DFT results

BiVSe4 (space group P-6m2), +1% biaxial strain in the (0001) plane / PBE+D3(BJ) / magnetic moment per atom: 0.17 Bohr magnetons per atom
KCrS2 (space group R-3m) / LDA (VWN) / magnetic moment per atom: 0.75 Bohr magnetons per atom
CsNiMo2O8 (space group P-3) / PBE+U / magnetic moment per atom: 0.08 Bohr magnetons per atom
rhombohedral CuSnF6 (space group R-3, no. 148), +2% [0001] uniaxial strain / PBE+U+D3(BJ) / magnetic moment per atom: 0.12 Bohr magnetons per atom
orthorhombic Ba2Co2O5 (space group Ima2, no. 46) / PBE+U / magnetic moment per atom: 0.09 Bohr magnetons per atom
MnS2 (space group Pa-3), spins ferromagnetic / PBEsol / magnetic moment per atom: 0.33 Bohr magnetons per atom
beta-iron monoboride (space group Pnma, no. 62) / PBE / magnetic moment per atom: 0.58 Bohr magnetons per atom; vs observed: saturation moment per atom = 0.56 μB (FeB type, bulk magnetic measurements)
rhombohedral LiMn4O8 (space group R-3m, no. 166) / PBEsol / magnetic moment per atom: 0.85 Bohr magnetons per atom
hcp Co (space group P63/mmc), -4.5% biaxial strain in the (0001) plane, other dimensions held / r2SCAN / magnetic moment per atom: 1.75 Bohr magnetons per atom; vs observed: unstrained Co (P63/mmc): saturation moment per atom = 1.7 μB (0 K)
rhombohedral TiBiLa2O6 (space group R3, no. 146) / PBE / magnetic moment per atom: 0.10 Bohr magnetons per atom
trigonal W3VS7Se (space group P3m1, no. 156) / PBE+rVV10L / magnetic moment per atom: 0.06 Bohr magnetons per atom
orthorhombic TiSiCSn (space group Pmm2, no. 25) / vdW-DF-cx / magnetic moment per atom: 0.24 Bohr magnetons per atom
orthorhombic Fe2Co3Ni3 (space group Pmmm, no. 47) / r2SCAN / magnetic moment per atom: 1.63 Bohr magnetons per atom
MgCdNiF6 (space group P-31c) / PBE+U / magnetic moment per atom: 0.22 Bohr magnetons per atom
monoclinic CoNi5Al6 (space group P2/m, no. 10), -1.6% (001) biaxial strain / PBE / magnetic moment per atom: 0.02 Bohr magnetons per atom
rhombohedral NiCoAl5 (space group R3m, no. 160) / PBEsol / magnetic moment per atom: 0.07 Bohr magnetons per atom
cubic perovskite BaFeO3, +1% (001) biaxial strain / PW91 / magnetic moment per atom: 0.70 Bohr magnetons per atom; vs observed: unstrained BaFeO3 (cubic perovskite, Pm-3m): saturation moment per atom = 0.7 μB (powder, in a saturating field, magnetisation)
L11 NiCu (space group R-3m) / PBE (remark: doubtful) / magnetic moment per atom: 0.10 Bohr magnetons per atom
Ru3Ir2Co (space group C2/m), +1% biaxial strain in the (100) plane / PBE / magnetic moment per atom: 0.12 Bohr magnetons per atom
trigonal Fe3CoPt2 (space group P3m1, no. 156) / MS2 / magnetic moment per atom: 1.82 Bohr magnetons per atom
rhombohedral RuCo3Si4 (space group R3, no. 146), +4.5% (10-10) biaxial strain / AM05 / magnetic moment per atom: 0.00 Bohr magnetons per atom
orthorhombic CoPd (space group Cmmm, no. 65) / PBEsol / magnetic moment per atom: 1.08 Bohr magnetons per atom; vs observed: CoPd (alloy, Fm-3m): saturation moment per atom = 1.165 μB (magnetic induction)
barium monoferrite (BaFe2S4), +2.4% biaxial strain in (001), no Poisson relaxation / AM05 / magnetic moment per atom: 0.00 Bohr magnetons per atom
TaTiO4 (space group Cmmm) / r2SCAN / magnetic moment per atom: 0.14 Bohr magnetons per atom
orthorhombic As2CoAlO6 (space group Pmm2, no. 25) / rev-vdW-DF2 / magnetic moment per atom: 0.40 Bohr magnetons per atom
IrCo2Al (space group Immm), -1% uniaxial strain along [100] / PBEsol / magnetic moment per atom: 0.83 Bohr magnetons per atom
orthorhombic Ca2InNiO5 (space group Ima2, no. 46) / PBE+U / magnetic moment per atom: 0.11 Bohr magnetons per atom
CaMnC2O6 (space group R-3), on the lattice of CaMgC2O6 / AM05+U / magnetic moment per atom: 0.50 Bohr magnetons per atom
orthorhombic FePtPd6 (space group Cmcm, no. 63) / PBE / magnetic moment per atom: 0.67 Bohr magnetons per atom
rhombohedral Ba2LaRuO6 (space group R-3, no. 148), pressurized to 10 GPa / PBEsol / magnetic moment per atom: 0.30 Bohr magnetons per atom
Cs2MoTlF6 (space group Fm-3m) / PW91 / magnetic moment per atom: 0.30 Bohr magnetons per atom
hexagonal CoAg2Cu (space group P-6m2, no. 187) / r2SCAN / magnetic moment per atom: 0.50 Bohr magnetons per atom